First-principles data

DD-RSH-CAM gives Sc$_2$CrSbO$_8$ [Cmmm, no. 65] (remark: doubtful) a theoretical largest spacing between adjacent energy levels near the Fermi level of 1.017 eV.

DFT-r2SCAN gives a neutral Cd-on-Zn antisite defect (site 1 of 5) in Cd$_2$Zn$_5$S$_6$Se [R3m, no. 160] (42-atom supercell) a theoretical largest spacing between adjacent energy levels near the Fermi level of 1.274 eV and a theoretical HOMO-LUMO gap of 1.274 eV.

DFT-r2SCAN gives FeSi-type ruthenium monosilicide [P2$_1$3, no. 198] a theoretical largest spacing between adjacent energy levels near the Fermi level of 0.296 eV and a theoretical HOMO-LUMO gap of 0.296 eV. In experiments on it, the band gap is 0.26 eV (electrical transport).

DFT-HSE06 gives a neutral Cr vacancy in Cr3GaTiSe8 [R3m] (26-atom cell) (remark: doubtful: the moment doesn't fit the electron count, so bands are partly filled on this k-mesh) a theoretical largest spacing between adjacent energy levels near the Fermi level of 0.455 eV, a theoretical HOMO-LUMO gap of 0.000 eV, a net spin magnetic moment per cell of 12.75 Bohr magnetons and a largest atomic spin magnetic moment of 3.147 Bohr magnetons.

r²SCAN+rVV10 predicts that Cu substituting for Pb in BaPbHf$_2$O$_6$ (barium lead hafnium oxide) [Amm2, no. 38] (substituted fraction x = 1/4) (remark: doubtful) has a theoretical largest spacing between adjacent energy levels near the Fermi level of 2.524 eV.

DFT-PBEsol predicts that a neutral Al-on-As antisite defect (site 2 of 3) in Al$_6$PAs$_5$ [Cm, no. 8] (36-atom supercell) (remark: doubtful) has a theoretical largest spacing between adjacent energy levels near the Fermi level of 0.419 eV.

PBEsol+D3 gives S substituting for As in beta-arsenic tritelluride (substituted fraction x = 1/14) a theoretical largest spacing between adjacent energy levels near the Fermi level of 0.283 eV and a theoretical HOMO-LUMO gap of 0.000 eV. Experimentally, undoped As2Te3 (amorphous) has an optical gap of 0.83 eV (298 K, Tauc gap).

DFT-PBEsol gives a neutral Pb vacancy (site 1 of 2) in Pb6Se5Te [C2/m] (36-atom cell) a theoretical largest spacing between adjacent energy levels near the Fermi level of 0.461 eV and a theoretical HOMO-LUMO gap of 0.000 eV.

DFT-HSE06 gives I substituting for S (site 1 of 2) in Cu2In2S3Te [C2] (16.7% I) a theoretical largest spacing between adjacent energy levels near the Fermi level of 0.497 eV and a theoretical HOMO-LUMO gap of 0.000 eV.

DFT-HSE06 gives Ta substituting for W in W2OF8 [C2/m] (1 in 6) a theoretical largest spacing between adjacent energy levels near the Fermi level of 4.831 eV and a theoretical HOMO-LUMO gap of 0.000 eV.

TASK gives Cl substituting for C in AgBC$_4$N$_4$ (silver tetracyanoborate) [P$\bar{4}$3m, no. 215] (Cl doping level: 6.25%) (remark: doubtful) a theoretical largest spacing between adjacent energy levels near the Fermi level of 1.728 eV.

DFT-PBEsol predicts that a neutral Li interstitial in GaAl5P5As [Pm] (24-atom cell) has a theoretical largest spacing between adjacent energy levels near the Fermi level of 1.250 eV and a theoretical HOMO-LUMO gap of 0.000 eV.

DFT-HSE06 gives a neutral Se vacancy (next to 1 Pd and 2 Pt) in a sheet of Pt3PdSe8 (48-atom cell) (remark: doubtful) a theoretical largest spacing between adjacent energy levels near the Fermi level of 0.609 eV and a theoretical HOMO-LUMO gap of 0.609 eV.

DFT-HSE06 predicts that In substituting for Ni (6-fold site) in La$_2$Ni$_2$O$_5$ (lanthanum nickel oxide) [C2/c, no. 15] (substituted fraction x = 1/8) (remark: doubtful) has a theoretical largest spacing between adjacent energy levels near the Fermi level of 1.188 eV, a theoretical HOMO-LUMO gap of 1.188 eV, a net spin magnetic moment per cell of 5 Bohr magnetons and a largest atomic spin magnetic moment of 1.694 Bohr magnetons.

PBE0 gives ordered In$_{0.875}$Ga$_{0.125}$As$_{0.625}$Sb$_{0.375}$ [R3m, no. 160] a theoretical largest spacing between adjacent energy levels near the Fermi level of 0.462 eV and a theoretical HOMO-LUMO gap of 0.462 eV.

DFT-PBEsol gives ordered Ga$_{0.2}$Al$_{0.8}$As$_{0.4}$Sb$_{0.6}$ [I$\bar{4}$m2, no. 119] a theoretical largest spacing between adjacent energy levels near the Fermi level of 0.901 eV and a theoretical HOMO-LUMO gap of 0.901 eV.

DFT-HSE06 predicts that a neutral missing O atom (2-fold site) in a sheet of CuSO$_4$ (copper(II) sulfate) (24-atom supercell) (remark: doubtful) has a theoretical largest spacing between adjacent energy levels near the Fermi level of 2.721 eV.

DFT-HSE06 gives Mg2CdO3 [Cc] a theoretical largest spacing between adjacent energy levels near the Fermi level of 3.216 eV and a theoretical HOMO-LUMO gap of 3.216 eV.

DD-RSH-CAM gives a neutral Se vacancy in MgPb3S3Se [R3m] (32-atom cell) a theoretical largest spacing between adjacent energy levels near the Fermi level of 0.667 eV and a theoretical HOMO-LUMO gap of 0.667 eV.

DFT-HSE06 predicts that Mg$_2$Hg$_3$Zn$_2$Te$_7$ (magnesium mercury zinc telluride) [Cm, no. 8] has a theoretical largest spacing between adjacent energy levels near the Fermi level of 1.289 eV and a theoretical HOMO-LUMO gap of 1.289 eV.

DFT-HSE06 gives ordered Sn$_{0.5}$Ge$_{0.5}$Se [P3m1, no. 156] a theoretical largest spacing between adjacent energy levels near the Fermi level of 0.381 eV and a theoretical HOMO-LUMO gap of 0.381 eV.

r²SCANh predicts that Sb substituting for Mg in Mg$_2$CdS$_2$Se [Cmc2$_1$, no. 36] (substituted fraction x = 1/12) has a theoretical largest spacing between adjacent energy levels near the Fermi level of 1.397 eV, a theoretical HOMO-LUMO gap of 1.397 eV, a net spin magnetic moment per cell of 1 Bohr magnetons and a largest atomic spin magnetic moment of 0.498 Bohr magnetons.

HSEsol gives a neutral Hg-on-Te antisite defect (next to 3 Hg and 1 Zn) in ordered Mg$_{0.25}$Hg$_{0.5}$Zn$_{0.25}$Te [R3m, no. 160] (32-atom supercell) a theoretical largest spacing between adjacent energy levels near the Fermi level of 0.243 eV and a theoretical HOMO-LUMO gap of 0.243 eV.

r²SCAN0 gives YSc2AlO6 [R3] a theoretical largest spacing between adjacent energy levels near the Fermi level of 7.429 eV and a theoretical HOMO-LUMO gap of 7.429 eV.

r²SCAN+rVV10 gives Al substituting for Ge in orthorhombic manganese germanium nitride (substituted fraction x = 1/8) a theoretical largest spacing between adjacent energy levels near the Fermi level of 1.606 eV and a theoretical HOMO-LUMO gap of 0.000 eV. Experiment gives undoped MnGeN2 (Pna21) a band gap of 2.5 eV (powder, diffuse reflectance).

DFT-PBEsol predicts that Na substituting for Pb (next to 2 S, 1 Se and 3 Te) in Pb5SSe2Te2 [Cm] (1 in 15) (remark: doubtful: the cells may differ in a second way, such as a distortion that only some of them made, so their differences needn't come from the stated change) has a theoretical largest spacing between adjacent energy levels near the Fermi level of 0.517 eV.

DFT-r2SCAN predicts that Na substituting for Mg in B1 magnesium selenide (substituted fraction x = 1/27) has a theoretical largest spacing between adjacent energy levels near the Fermi level of 2.561 eV and a theoretical HOMO-LUMO gap of 0.000 eV. In the lab, undoped MgSe (zinc blende, F-43m) shows a band gap of 4.05 eV (300 K).

HLE17 gives Si substituting for P (site 4 of 5) in ordered In$_{0.5}$Al$_{0.5}$P$_{0.625}$Sb$_{0.375}$ [Pm, no. 6] (substituted fraction x = 1/10) a theoretical largest spacing between adjacent energy levels near the Fermi level of 0.500 eV and a theoretical HOMO-LUMO gap of 0.000 eV.

DFT-HSE06 predicts that ordered Ga$_{0.125}$Al$_{0.875}$P$_{0.375}$As$_{0.625}$ [Pm, no. 6] has a theoretical largest spacing between adjacent energy levels near the Fermi level of 2.049 eV and a theoretical HOMO-LUMO gap of 2.049 eV.

HISS predicts that Br substituting for Fe in LiLa$_2$FeO$_6$ (lithium lanthanum iron oxide) [R$\bar{3}$, no. 148] (substituted fraction x = 1/4) (remark: not the ground state) has a theoretical largest spacing between adjacent energy levels near the Fermi level of 1.467 eV, a theoretical HOMO-LUMO gap of 1.467 eV, a net spin magnetic moment per cell of 9 Bohr magnetons and a largest atomic spin magnetic moment of 2.865 Bohr magnetons.

DFT (LDA) gives Si substituting for P (site 2 of 2) in Al7P2As3Sb2 [R3m] (1 in 8) a theoretical largest spacing between adjacent energy levels near the Fermi level of 0.446 eV and a theoretical HOMO-LUMO gap of 0.000 eV.

r²SCANh predicts that Sb substituting for Se in AgGaSSe [I2$_1$2$_1$2$_1$, no. 24] (Sb doping level: 10%) (remark: doubtful) has a theoretical largest spacing between adjacent energy levels near the Fermi level of 0.848 eV. In the lab, AgGaSSe (alloy, I-42d) shows a band gap of 2.33 eV (nanostructure, UV-vis absorption edge extrapolation).